Computed values

DFT (r2SCAN) predicts that BaSn(BO3)2 (R-3, no. 148) has a bulk modulus (K) of 108 GPa, an elastic shear modulus of 43 GPa and a Young's modulus E of 114 GPa.
PET-OMat, Reuss's bound at 300 K (on a structure that the potential relaxed and DFT didn't) gives Hf6OsSb2 (P-62m) a Reuss-averaged bulk modulus BR at 300 K (ML potential) of 110 GPa.
r2SCAN+rVV10 gives K2AgAuTe2 (P2/m) a magnetic moment per atom of 0.0 μB per atom.
hybrid DFT (HSE06) gives Rb2PtF6 (rubidium hexafluoroplatinate(IV)) (P-3m1, no. 164) a computed VBM–CBM gap of 4.9 eV.
derived from r2SCAN+U and from harmonic phonons (PBEsol) predicts that LiNiO2 (I41/amd) has a volumetric heat capacity at 298 K (PBEsol, harmonic approximation) of 3.82 MJ/(m³·K).
a calculation of effective masses (r2SCAN on HSE06's structure, without spin-orbit coupling) gives CdZnGe2O6 (R3) an average effective mass of holes of 4.12 m0, an electron effective mass for density of states calculations of 0.24 m0, an effective electron mass mn* in the direction of lowest mass of 0.24 m0, a largest principal value of the conduction-band effective mass tensor of 0.25 m0, an energy of the next band above the CBM at the same k-point, relative to the CBM of 3.94 eV and a hole density-of-states effective mass of 15.63 m0.
r2SCAN+rVV10 gives barium copper germanide (BaCuGe) (P6_3/mmc, no. 194) a magnetic moment per atom of 0.0 μB per atom.
hybrid DFT (HSE06) gives Cd(SeCN)2 (cadmium selenocyanate) (P2_1/c, no. 14) a computed VBM–CBM gap of 4.0 eV.
DFT (r2SCAN) predicts that Ca4Ga2As2S3 (R-3m) has a formation energy from the elements of -1.7 eV atom⁻¹.
DFT (r2SCAN) predicts that intermetallic AcNiSn (I4_1md, no. 109) has a magnetic moment per atom of 0.0 μB per atom.
r2SCAN+rVV10 predicts that GaSe (gallium monoselenide) (P-6m2, no. 187) has a mh* along the heaviest direction of 1.62 m0, a vertical energy spacing from the valence band edge to the next band below of 1.28 eV, a smallest vertical gap to the next band up among states near the conduction band edge of 0.06 eV, a smallest separation ΔE_min to the next band for near-edge hole states of 1.08 eV and an average in-plane hole effective mass of 1.62 m0. In experiments on it, the hole mass is 1.1 m_e (epsilon (AB stacking), in the basal plane, 85 K, ARPES).
rev-vdW-DF2 gives Hf2B2H (P-6m2, no. 187) an average volume per atom of 11 A^3/atom.
r2SCAN+rVV10 predicts that CdIn2Te4 (I-42m) has a minimum optical phonon frequency at q = 0 of 44 cm-1 and a maximum vibrational wavenumber of 193 cm-1.
r2SCAN+rVV10 predicts that Ga2GeTe (Pmc21) has an electron effective mass of 0.27 m0.
hybrid DFT (HSE06) predicts that thallium mercury fluoride (TlHgF2) (C2/m, no. 12) has a computed VBM–CBM gap of 2.7 eV.
r2SCAN+rVV10 predicts that sodium protactinium tantalum oxide (NaPa2TaO8) (C2, no. 5) has a magnetic moment per atom of 0.0 μB per atom.